DFT results

Experiment gives Al0.5In0.5P (alloy, F-43m) a smallest direct gap of 2.69 eV (film, 5 K).
Task: estimate the r2SCAN result for InAlP2 (R3m) (+2% biaxial strain in the (0001) plane, other dimensions held).
Answer: calculated minimum direct band gap 1.516 eV

Task: estimate the PBE0 result for 3R-CuO2Y (uniaxial [0001] strain of -0.5%).
Answer: calculated minimum direct band gap 4.984 eV

Task: estimate the HSE03 result for As2K2S6Sn (P-3) (uniaxial [11-20] strain of -1.5%).
Answer: calculated minimum direct band gap 2.336 eV

Q: What does GFN1-xTB (tight binding) give for S5Se3W4 (Pm) (remark: doubtful: it relaxed to a cell whose proportions differ from the given one's by over 8%)?
A: The calculated minimum direct band gap is 1.738 eV.

Task: estimate the GW (G0W0@PBE) result for Cu2GaO4Sc (P-3m1) (in the Cu2GaAlO4 lattice).
Answer: calculated minimum direct band gap 3.176 eV

Q: What does HSEsol give for an isolated sheet of GeSSe?
A: The calculated minimum direct band gap is 1.342 eV.

Task: estimate the HSE06@PBE result for F4IRb5 (P4/mmm) (at 1.5 GPa).
Answer: calculated minimum direct band gap 4.250 eV

Task: estimate the GFN1-xTB (tight binding) result for LiAg3Cl4 (P-43m).
Answer: calculated minimum direct band gap 3.066 eV

Task: estimate the MS2 result for O4SiSn (P2).
Answer: calculated minimum direct band gap 3.112 eV

Measurements on Mg3As2 (cubic, Ia-3) find a band gap of 2.6 eV.
Q: What does HSE06 give for trigonal magnesium arsenide?
A: The calculated minimum direct band gap is 1.568 eV.

Task: estimate the PBEsol result for LuYAl2O6 (P4/mmm) (at 6 GPa).
Answer: calculated minimum direct band gap 3.577 eV

Q: What does r2SCAN give for AsBa3Bi (P63/mmc) (remark: doubtful: the gap is so narrow that the bands may be crossed or inverted)?
A: The calculated minimum direct band gap is 0.111 eV.